Calculated properties

PBEsol predicts that brannerite-type V2ZnO6 (-3.6% uniaxial deformation along [010], cell otherwise fixed) has a hole mass (harmonic mean over directions) of 1.157 m_e, an energy relative to the unstrained cell of 12.60 meV/atom and a uniaxial stress, positive in tension of -9.942 GPa.

PBE+D3(BJ) gives InGa3TeSe3 (P3m1) (+1.2% shear strain between [1-100] and [11-20]) an energy relative to the unstrained cell of 0.338 meV/atom and a shear stress of 0.336 GPa.

PBEsol gives AlIn2P2As (Cm, monoclinic) (+2% uniaxial deformation along [010], cell otherwise fixed) (remark: doubtful) a static permittivity of 14.3.

LDA predicts that Mo2VSc (P2/m, monoclinic) (+3% (010) biaxial strain, out-of-plane dimension fixed) has a density of states within about 0.2 eV of the Fermi level of 1.066 states/eV per atom and a mean Fermi velocity of 3.509 10⁵ m/s.

WC gives K4ZnSb2 (C2221) (remark: without LO-TO splitting) a top optical phonon of 294 cm⁻¹.

PBE+SOC predicts that PbGe9 (Imm2) has a density of states within about 0.2 eV of the Fermi level of 0.063 states/eV per atom.

PBE gives PtRu5NbTa (Pmm2, orthorhombic) a volume of 14.9 Å³ per atom.

Experimentally, unstrained FeCo (wairauite, Pm-3m) has a density of 8.23 g/cm³ (calculated from X-ray cell). PBE predicts that FeCo (P-6m2, hexagonal) (+1% [0001] uniaxial strain) (remark: doubtful) has a lattice constant a of 2.458 Å, a lattice constant c of 3.970 Å, a density of 9.173 g/cm³, a mean distance to the nearest neighbour of 2.440 Å, a shortest distance from Fe to its first shell of neighbours of 2.440 Å and a longest distance from Fe to its first shell of neighbours of 2.458 Å.

PBE predicts that ordered In0.5Al0.5P0.5As0.5 (Pmm2, orthorhombic) has a bulk modulus of 64 GPa.

PW91 predicts that HfGeO4 (Cmmm) (on the lattice of HfSiO4) has a mean electron mass of 0.39 electron masses.

SevenNet-0+D3(BJ) (machine-learned potential) gives ordered CuAl0.5Ga0.5O2 (P-3m1, trigonal) a lowest optical phonon at the zone centre (negative if imaginary) of 47.75 cm⁻¹.

As measured, ScAs (Fm-3m) has a volume of 20.39 Å³/atom (diffraction). PBE gives rock-salt ScAs a volume of 20.7 Å³ per atom.

PBE gives SrCaO2 (R-3m) a bulk modulus of 93 GPa.

PBE+D3(BJ) gives V2WMoS8 (Pmm2) (remark: doubtful) a density of states within about 0.4 eV of the Fermi level of 0.458 states/eV per atom.

Experiment gives Co2P (Pnma) a volume of 10.92 Å³/atom (diffraction). SevenNet-0 (machine-learned potential) predicts that orthorhombic Co2P has a volume of 10.6 Å³ per atom.

Measurements on SnSe (Pnma) find a density of 6.179 g/cm³ (orthorhombic, 300 K) and a = 11.501, b = 4.153, c = 4.445 Å (orthorhombic Pnma layered, 295 K, earlier experimental crystal structure, on the paper's own axes). rev-vdW-DF2 gives alpha-SnSe a density of 6.013 g/cm³, a mean distance to the nearest neighbour of 2.775 Å, a lattice constant a of 11.71 Å, a lattice constant b of 4.210 Å, a lattice constant c of 4.427 Å and a mean distance from the Se site to its 3 nearest neighbours of 2.817 Å.

PBEsol gives ordered InP0.8Sb0.2 (R3m, rhombohedral) (biaxially strained by -2% in the (11-20) plane) a volume of 26.5 Å³ per atom.

r2SCAN gives GeSiCSn (Pmm2, orthorhombic) (under an applied pressure of 8 GPa) a density of states within about 0.2 eV of the Fermi level of 0.225 states/eV per atom and a mean Fermi velocity of 9.273 10⁵ m/s.

PBE predicts that GaAlSb2 (P3m1) has an elastic Debye temperature of 260.1 K.

r2SCAN gives NiCo3Si8 (C2/m, monoclinic) a volume of 12.6 Å³ per atom.

In the lab, PdMnSb (half-Heusler, F-43m) shows an ordered moment of 3.95 μB (for Mn, spin moment only, XMCD sum rules). SCAN gives PdMnSb (I-4m2) (remark: not the ground state) a density of states within about 0.4 eV of the Fermi level of 0.383 states/eV per atom and a largest spin moment on one atom of 4.193 μB.

MACE-MPA-0 (machine-learned potential) predicts that ordered Cd0.5Zn0.5S (Ima2, orthorhombic) has an energy relative to the P-4m2 order of 7.839 meV/atom.

PET-OMat-S (machine-learned potential) predicts that ordered In0.6Ga0.2Al0.2Sb (P1, triclinic) (P1 ordered phase, 40% dissimilar pairs) has a volume of 33.8 Å³ per atom.

PBE0@PBE gives ordered Ba0.5Ca0.5SnO3 (P4/mmm, tetragonal) a theoretical smallest direct gap of 3.919 eV.